Simulation summary

| crystal | space group | system | experimental value | theory | result |
|---|---|---|---|---|---|
| Co₂Mg | P6₃/mmc, No. 194 | spins ferromagnetic | - | LDA | volume per atom 12 Å³/atom |
| gray Se | - | - | C33 83.6 GPa (at room temperature, on a single crystal), C44 14.9 GPa (hexagonal, single crystal, 300 K), Poisson's ratio 0.27 (from measured elastic constants, ultrasonic) | r²SCAN | C33 81.09 GPa; C44 14.21 GPa; polycrystalline Poisson's ratio ν (Hill average) 0.270 |